DFT results

Task: estimate the PBE+D3(BJ) result for a sheet of BaSnF4 in P4/nmm (2 layers).
Answer: average distance from each atom to its closest neighbor 2.343 angstrom, thickness between the outermost atoms 19.06 angstrom and mean layer spacing 10.84 angstrom

Task: estimate the SevenNet-0 (machine-learned potential) result for Va_Pd^0 in monoclinic PdPt3Si4 in Pm (relative to the pure elements, supercell of 32 atoms).
Answer: E_f 1.43 eV

Q: What does r2SCAN meta-GGA give for monoclinic GeSi4Sn in Cm?
A: The E_f is 0.18 eV per atom.

Task: estimate the DFT (PBEsol) result for a (100) slab of monoclinic NiPd in C2/m (8.5 Å thick layer).
Answer: specific surface energy 1.86 J/m2

Q: What does HSE06@PBE give for a (010) slab of wolframite indium orthotantalate in P2/c (5.8 Å thick layer)?
A: The electron affinity (EA) is 3.82 eV.

Task: estimate the DFT-LDA result for the (100) surface of rutile TiO2 in P42/mnm (7.0 Å film).
Answer: ionization potential (IP) 8.08 eV
Experiment gives TiO2 (P42/mnm) an ionisation energy of 7.36 eV (single crystal, (001) face, photoelectron spectroscopy).

Task: estimate the r2SCAN meta-GGA result for Nb_W in tetragonal MoTaW in I4mm (x_Nb = 11.1%).
Answer: a-axis length 3.200 angstrom, c-axis length 9.667 angstrom, mean dopant-site bond length (CN = 14) 2.972 angstrom and atomic volume change ΔΩ/Ω0 0.633 %

Q: What does PW91 give for a (010) slab of alpha-zirconium monosilicide in Pnma (5.7 Å thick layer)?
A: The density of states within about 0.2 eV of the Fermi energy is 0.426 states/eV per atom.

Q: What does MACE-MPA-0 (machine-learned potential) give for monoclinic ordered MgS0.75Te0.125Se0.125 in Pm?
A: The cell volume per atom is 25.0 Å³/atom.

Task: estimate the MACE-MPA-0 (machine-learned potential) result for rock-salt scandium monophosphide in Fm-3m.
Answer: cell volume per atom 18.7 Å³/atom
As measured, ScP (Fm-3m) has a volume of 18.74 Å³/atom (diffraction).

Q: What does HSE03 give for orthorhombic ordered PbHf0.5Zr0.5S3 in Pmc21?
A: The calculated VBM–CBM gap is 1.47 eV.

Task: estimate the DFT (PBEsol) result for Va_B^0 (site 6 of 6) in monoclinic B2NP in Cm (24 atoms/cell) (remark: doubtful: the result may have an error that comes from the set-up or the analysis).
Answer: mean outward relaxation of the nearest neighbours around the defect 0.250 angstrom

Task: estimate the r2SCAN meta-GGA result for a (010) slab of monoclinic Ag2AlCu in Cm (4.4 Å thick layer).
Answer: specific surface energy 1.35 J/m2

Q: What does GFN1-xTB (tight binding) give for Ge in Ia-3?
A: The cell volume per atom is 22.6 Å³/atom.
Experimentally, Ge (Fd-3m) has a volume of 22.63 Å³/atom (298 K, diffraction).

Task: estimate the DFT (PBE) result for the (11-20) surface of MgCdZnTe3 in P3m1 (4.5 Å film).
Answer: average distance from each atom to its closest neighbor 2.688 angstrom, film thickness (nucleus to nucleus) 2.941 angstrom and minimum nearest-neighbour distance 2.598 angstrom

Q: What does DFT (PBEsol) give for Cd_Mg (next to 3 S and 1 Se) in rhombohedral ordered MgS0.5Se0.5 in R3m (1 out of 14)?
A: The calculated maximum gap around the Fermi energy is 2.446 eV and the calculated energy gap between occupied and unoccupied states is 2.446 eV.